Simulation summary

Crystal; Space group; System; expt.; Theory; Remark; Volume per atom [Å³ per atom]
tetragonal GaPO₄; I4̄; +1% uniaxial strain along [110]; unstrained GaPO4 (P3121): volume 12.74 Å³/atom (293 K, diffraction); PBEsol+D3; -; 13.6
tetragonal LaCr₂Ge₂C; P4/mmm; -; -; PBEsol; -; 14.8
cubic CaIn₃; Fm3̄m; -; -; PBEsol; -; 26.0
tetragonal Zr₃Ni₂Ga; P4/mmm; -; -; BEEF-vdW; -; 17.5
YCu4Si2; I4/mmm; -; -; r2SCAN+SOC; -; 13.9
tetragonal KGaSe₂; I4̄2d; -; -; r²SCAN; -; 28.9
orthorhombic Sn₂Ge₄SiC; Fmm2; -; -; AM05; -; 22.0
hexagonal AlZr₄InC₂; P6̄m2; -; -; LDA; -; 17.2
Fr4Au4Se3S; Imm2; at 1.5 GPa; -; PBEsol; -; 33.2
LaFBr2; P63/mmc; +0.75% uniaxial strain along [11-20]; -; PBEsol+D3(BJ); doubtful: it relaxed to a cell whose proportions differ from the given one's by over 8%; 24.4
orthorhombic RbKGaF₅; Pmmm; -; -; r²SCAN; -; 17.8
cubic TiCu₂Al; Fm3̄m; -1.6% biaxial strain in the (001) plane; unstrained TiCu2Al (Fm-3m): volume 13.66 Å³/atom (diffraction); LDA; -; 12.7
trigonal Zr₂S₂SeTe; P3m1; -; -; LDA; -; 23.3
tetragonal LaVO4; I41/amd; at 1.5 GPa; LaVO4 (P21/c) at ambient pressure: volume 13.90 Å³/atom (293 K, diffraction); r²SCAN; -; 15.0
cubic Ca₂AlVO₆; Fm3̄m; -; -; PBEsol; -; 10.3
orthorhombic Be₃SO₂; Cmc2₁; -; -; r²SCAN; -; 9.0